Computed values

crystal & space group & system & theory & remark & result & observed \\
\hline
strontium lanthanum nickel oxide (SrLaNiO4) & Cmcm & (010) surface & r²SCAN & on (010), O next to La, H to O & energy of H2O's fragments side by side in r2SCAN -1.42 eV & - \\
rubidium hafnium nitride (RbHf3N4) & R3m & - & PBEsol & - & formation energy -1.44 eV per atom & - \\
cesium palladium phosphide (CsPd2P4) & I4/mmm & (111) surface & r²SCAN & - & surface energy 0.38 J/m² & - \\
yttrium zinc selenide (Y2ZnSe4) & Pnma & - & r²SCAN+rVV10 & - & formation energy -1.78 eV per atom & - \\
vanadium molybdenum oxide (V2Mo2O11) & Pmmn & - & r²SCAN+rVV10 & - & calculated band gap 1.66 eV & - \\
BeGeN2 & Pmc21 & carriers: holes & HSE06 with spin-orbit coupling where it matters, at 300 K & - & density-of-states mass of the holes in HSE06 1.19 mₑ & - \\
Ba2O7PtSi2 & P-421m & - & r²SCAN+rVV10 & - & formation energy -2.69 eV per atom & - \\
LaAgZn6Al4Ta4O24 & P23 & - & r²SCAN & - & formation energy -2.63 eV per atom & - \\
Ag2GeS4Sr & I222 & - & HSE06+D3 & - & formation energy -0.89 eV per atom & - \\
lanthanum cadmium arsenide (La2CdAs4) & Cm & - & r²SCAN & - & volume 25.6 Å³ per atom & - \\
Zr5Pd6Sn9 & Pnna & - & r²SCAN & - & net magnetic moment 0.00 μB per atom & - \\
tin niobium oxide (SnNb8O21) & P2/c & (100) surface & r²SCAN & - & ionization potential 6.47 eV & - \\
CaO8P2Sn & C2/m & - & an estimate of Ce³⁺'s light (r²SCAN+U ΔSCF and a learned potential's force constants) & - & estimated Stokes shift of Ce³⁺ 0.16 eV; estimated width of each of Ce³⁺'s two emission bands at 300 K 163 meV & - \\
Ba31NO31Y & C2/m & - & PBEsol & - & net magnetic moment 0.00 μB per atom & - \\
Cd2F10O2Rb4W & Pm & - & r²SCAN+rVV10 & - & density 4.87 g/cm³; energy above competing phases 80 meV/atom; cohesive energy 4.27 eV/atom & - \\
Nd4Se5Te & P21/m & - & HSE06 & 4f levels left out & calculated band gap 0.78 eV & - \\
Ni9Be3Si4 & P4/mmm & - & r²SCAN & - & density 6.96 g/cm³; energy above competing phases 28 meV/atom; cohesive energy 4.99 eV/atom; states at Fermi level 0.50 per eV per atom & - \\
YAu4 intermetallic & I4/m & - & r²SCAN & - & density 15.21 g/cm³; energy above competing phases -6 meV/atom; cohesive energy 4.18 eV/atom; states at Fermi level 0.30 per eV per atom & - \\
titanium tantalum nickel telluride (Ti2Ta2Ni11Te) & I-4m2 & - & r²SCAN & - & density 9.64 g/cm³; energy above competing phases 54 meV/atom; cohesive energy 5.30 eV/atom; states at Fermi level 0.41 per eV per atom & - \\
calcium iridium nitride (Ca3IrN) & Cmcm & - & r²SCAN & - & volume 20.3 Å³ per atom & - \\
yttrium oxysulfide & P63/mmc & - & GW (G₀W₀@r²SCAN) & - & calculated band gap 4.74 eV & Y2O2S (P-3m1): band gap 4.7 eV \\
BaHfNbO6Sr & F-43m & neutral oxygen vacancy & r²SCAN & - & change of the net moment by a vacancy 0.48 μB & - \\
HKMoO4 & P21/c & - & r²SCAN & - & calculated band gap 4.66 eV & - \\
Si2TeO7 & P-31c & - & r²SCAN+U & - & calculated least direct gap 4.14 eV & - \\
Li26YAu27 intermetallic & Pm-3m & - & r²SCAN & - & net magnetic moment 0.00 μB per atom & - \\
Nb3Pt3Au2 & P42/n & - & r²SCAN & - & shear modulus 85 GPa; Young's modulus 227 GPa & - \\
GeTa2O6 & C2/c & - & r²SCANh & - & net magnetic moment 0.00 μB per atom & - \\
delafossite copper indium oxide & - & - & HSE06 & - & volume 13.7 Å³ per atom & volume 13.60 Å³/atom (diffraction) \\
Li9Ba2Cu19 & P-3m1 & - & r²SCAN+rVV10 & - & calculated band gap 0.00 eV & - \\
Cd2O5Te & C2/c & - & r²SCAN & - & density 6.97 g/cm³; cohesive energy 3.58 eV/atom & - \\
PdInSe2 & R-3m & - & r²SCAN & - & net magnetic moment 0.00 μB per atom & - \\
hafnium gallium carbide (Hf3GaC2) & P63/mmc & - & r²SCAN & - & calculated band gap 0.00 eV & - \\